Simulation summary

[DFT (PBEsol)] CeNi2Si2 (space group I4/mmm): V/N = 15.0 Å3/atom; vs measured: volume = 15.49 Å³/atom (diffraction)
[DFT (r2SCAN)] La2AsN (space group Fd-3m): V/N = 23.6 Å3/atom
[PET-MAD-S 1.6 (machine-learned potential)] Cd2Hg3S5 (space group R3m), +2.4% uniaxial strain along [1-100]: V/N = 26.0 Å3/atom
[PET-MAD-S 1.6+D3(BJ) (machine-learned potential)] Ga5Al2Sb7 (space group I-4m2), -1.2% uniaxial strain along [001]: V/N = 28.5 Å3/atom
[SOGGA] InGa5P2Sb4 (space group P3m1), -1.5% biaxial strain in the (0001) plane: V/N = 25.6 Å3/atom
[HISS] Ca3LaRh4Sn8 (space group Cm), at 3 GPa: V/N = 21.4 Å3/atom
[rVV10] C8H10ClN3O (space group P-1), at 1.5 GPa: V/N = 9.2 Å3/atom; vs measured: C8H10ClN3O (P-1) at ambient pressure: volume = 10.06 Å³/atom (150 K, diffraction)
[DFT (r2SCAN)] Hg2Mn2SeTe3 (space group P3m1): V/N = 32.4 Å3/atom